[r²SCAN+rVV10] cubic GeTe (space group #225): E_form = 0.0 eV/atom [experiment: GeTe (R3m): formation enthalpy -7.8 kcal/mol (298 K)]
[r2SCAN meta-GGA] Nb5Ni4P4 (niobium nickel phosphide) (space group #87): E_form = -0.9 eV/atom
[r²SCAN+U] NiAsO3 (space group P-31m): cell volume per atom = 13 Å3/atom
[r²SCAN+U] K2NaMnF6 (space group I4/mmm): shear modulus = 22 GPa, E = 57 GPa
[the RPA on formation and cohesion (on r²SCAN's orbitals)] Co2TaAl (space group Fm-3m): atomisation energy per atom within the random phase approximation (RPA) = 5.33 eV/atom
[r²SCAN+U] Fe3(SO4)4·2H2O (space group #14): K0 = 57 GPa
[r²SCAN+U] Mn2As2O7 (space group #12): magnetization M = 0.0 Bohr magnetons per atom
[r2SCAN meta-GGA] Sr3SiO5 (space group I4/mcm): cell volume per atom = 14 Å3/atom [experiment: Sr3SiO5 (P4/ncc): volume 14.32 Å³/atom (diffraction)]